Calculated properties

We ran HSE06 on a 2D sheet of Si3H and found that its theoretical Eg is 1.48 eV.
When PdTeSe (space group P3m1, #156) ((11-20)-plane biaxial strain: +2%) is calculated with PBE+D3(BJ), the near-Fermi-level density of states (DOS, window half-width ≈ 0.2 eV) is 0.481 states/eV per atom, the ΔE vs. the undeformed cell is 4.659 meV atom⁻¹ and the mean in-plane stress σ∥ (positive = tensile) is 1.753 GPa.
When Mo5B2Si (space group I4/mcm, #140) ((001)-plane biaxial strain: -1.2%) is calculated with PBEsol, the volume per atom is 12.2 Å3/atom. Experimentally, unstrained Mo5B2Si (I4/mcm) has a volume of 12.46 Å³/atom (diffraction).
We ran LDA on Zr3TiN4 (space group Pmmm, #47) ((010)-plane biaxial strain: +1.6%, cell clamped out of plane) and found that its near-Fermi-level density of states (DOS, window half-width ≈ 0.2 eV) is 0.386 states/eV per atom.
When RbKSn2O3 (space group R-3m) (+1% biaxial strain in the (0001) plane) is calculated with SevenNet-0+D3(BJ) (machine-learned potential) (remark: without LO-TO splitting), the highest optical phonon frequency at Γ is 595 cm-1.
When Ba2FeNbO6 (space group Fm-3m, #225) is calculated with LDA (remark: doubtful: it includes the strain energy of another functional's geometry), the energy relative to the P4/mmm phase is -6.57 meV atom⁻¹.
When Ir2Ag2AlAs (space group P4mm, #99) is calculated with PBEsol, the E_f is -0.15 eV per atom.
We ran PBEsol on Li2CdZnF6 (space group R3, #146) ((11-20)-plane biaxial strain: -1%) and found that its theoretical smallest valence-to-conduction band gap at the same k-point is 3.836 eV.